Computed values

formula & space group & system & theory & remark & result & expt. \\
\hline
InGa3O6 & Cm & - & HSE06@PBE & - & computed smallest direct gap 2.870 eV & In0.5Ga1.5O3 (alloy, monoclinic beta-Ga2O3 type (dominant), C2/m): band gap = 4.55 eV (film) \\
Sc2Se2Te & - & ultrathin sheet, -1.5% in-plane biaxial strain & HSE03 & - & computed smallest direct gap 1.713 eV & - \\
hcp La & P63/mmc & +1.2% uniaxial strain along [11-20] & DFT-LDA & - & density of states within about 0.2 eV of the Fermi level 1.686 states/eV per atom; mean Fermi velocity 3.940 10⁵ m/s; energy relative to the unstrained cell 0.791 meV/atom; uniaxial stress, positive in tension 0.411 GPa & - \\
w-BN & P63mc & (10-10) in-plane biaxial strain of +1.6%, no out-of-plane cell relaxation & HSE06@PBE & - & computed smallest direct gap 9.797 eV & BN (hexagonal (layered), P63/mmc): smallest direct gap = 6.42 eV (film, 300 K, photocurrent excitation spectroscopy) \\
Cd2SSe & P4/mmm & +1.6% [001] uniaxial strain, lateral dimensions fixed & MACE-MPA-0 (machine-learned potential) & without LO-TO splitting & highest zone-center phonon frequency 171 cm-1 & - \\
LiSbSe2 & Cmme & - & DFT-LDA & doubtful: it includes the strain energy of another functional's geometry & formation energy -0.67 eV/atom & - \\
LaYSc2O6 & I-42m & - & rSCAN & doubtful: it includes the strain energy of another functional's geometry & formation energy -3.78 eV/atom & - \\
AgIn4AuSn4 & C2 & - & MS2 & - & density of states within about 0.2 eV of the Fermi level 0.417 states/eV per atom & - \\
MgHgH3F & Amm2 & - & r2SCAN meta-GGA & doubtful: it includes the strain energy of another functional's geometry & formation energy -0.59 eV/atom & - \\
Sr2ZrSnO6 & P4mm & - & DFT (PBEsol) & - & energy relative to the Amm2 structure 0.27 meV/atom & - \\
Cd6SeSTe4 & P3 & - & PET-OMAD-S (machine-learned potential) & - & volume 31.5 Å³/atom & - \\
cubic PbTiO3 & - & pressure: 2.5 GPa & GW (G0W0@PBE) & - & computed band gap 2.83 eV & - \\
CrMnB8 & C2/m & - & DFT (PBE) & - & mean distance from the Mn site to its 12 nearest neighbours 2.152 Å & - \\
GeSb2Se4 & - & ultrathin sheet & MS2 & doubtful & electron affinity 4.72 eV & - \\
Cu3Au-type PdAu3 & - & - & CHGNet 0.3.0 (machine-learned potential) & - & shear modulus (Hill average) 13.75 GPa; Young's modulus (Hill average) 39.99 GPa; elastic constant C11 155.0 GPa; elastic constant C12 141.1 GPa; elastic constant C44 21.66 GPa; Poisson's ratio (Hill average) 0.454 & - \\
CoAl & C2/m & -1% biaxial strain in the (010) plane & DFT (PBE) & - & longest distance from Co to its first shell of neighbours 3.005 Å; strain normal to the (010) plane 0.726 % & - \\
Ti2TaWN4 & P3m1 & - & DFT (PBE) & doubtful: it includes the strain energy of another functional's geometry & formation energy -1.30 eV/atom & - \\
Al6PAs2Sb3 & P3m1 & (0001) biaxial strain, ε = +2.25% & PET-OMat-S (machine-learned potential) & - & volume 27.2 Å³/atom & - \\
trigonal Te & - & under uniaxial strain of +1% in the [11-20] direction & PBE+D3 & - & volume 34.0 Å³/atom & unstrained Te (P3121): volume = 33.99 Å³/atom (diffraction) \\
Ti2Nb3VN6 & P3m1 & (0001) biaxial strain, ε = +3% & rSCAN & - & computed band gap 0.00 eV & - \\
SrBiSbO6 & P312 & pressure: 5 GPa & HSEsol & - & computed smallest direct gap 3.484 eV & - \\
Al3P2As & P3m1 & under uniaxial strain of -1.5% in the [0001] direction & GW (G0W0@PBE) & - & computed band gap 2.00 eV & - \\
Al4SbAs3 & P-43m & on the lattice of Ga4SbAs3 & PBE0 & - & computed band gap 2.14 eV & - \\
YAlPAs & R3m & - & GW (G0W0@PBE) & - & computed band gap 2.00 eV & - \\
In3GaSb4 & P3m1 & (0001) biaxial strain, ε = +4.5% & RPBE & doubtful & density of states within about 0.2 eV of the Fermi level 0.058 states/eV per atom & - \\
GeO2 & P6422 & - & DFT (PBEsol) & - & formation energy -1.63 eV/atom & GeO2 (phase not stated): formation enthalpy = -580 kJ/mol (298 K) \\
Sr2MnO4 & I4/mmm & - & PET-OMat-S (machine-learned potential) & - & volume 13.4 Å³/atom & volume = 12.80 Å³/atom (diffraction) \\
SnSi9 & I-4m2 & - & SevenNet-l3i5 (machine-learned potential) & without LO-TO splitting & highest zone-center phonon frequency 444 cm-1 & - \\
TiMoSi2 & Pmmm & - & SCAN & - & formation energy -0.33 eV/atom & - \\
TaNbO4 & P-421m & - & LAK & - & density of states within about 0.4 eV of the Fermi level 0.401 states/eV per atom & - \\
RbKTe3 & Cmc21 & - & DFT (PBEsol) & without LO-TO splitting & highest zone-center phonon frequency 154 cm-1 & - \\
AlB2N3 & P63/mmc & - & optB88-vdW & - & computed band gap 2.32 eV & - \\